Within DFT-PBE, CsHg5Cl11 [C2/m] is found to have a ΔH_f of -0.84 eV/atom.

Within DFT-r2SCAN, monoclinic Tl2HfS3 [C2/m] is found to have an average volume per atom of 26.6 A^3/atom.

Within DFT-r2SCAN, Li2IrO4 [P2/c] is found to have an average volume per atom of 10.4 A^3/atom.

Within r2SCAN+rVV10, tetragonal K2TlVO4 [I-42m] is found to have a ΔH_f of -2.08 eV/atom.

TaVO4 [I41md] was studied in DFT-PBE, where its max. atomic moment equals 1.45 Bohr magnetons, its magnetization equals 0.35 T, its magnitude of the spin polarisation P at the Fermi energy equals 100 % and its energy advantage of parallel spin alignment over the best alternative arrangement equals 18 meV per magnetic atom.

Within DFT-r2SCAN, hexagonal Na2BeNF [P63/mmc] is found to have a ΔH_f of -1.55 eV/atom.

C14 Laves phase Li2Ca [P63/mmc] was studied in DFT-r2SCAN, where its ΔH_f equals -0.02 eV/atom. Measurements on it find a formation enthalpy of -8.701 kJ/mol (solution calorimetry in liquid Sn).

Within DFT-r2SCAN, orthorhombic V3CP [Cmcm] is found to have a total magnetic moment per atom of 0.00 μB per atom.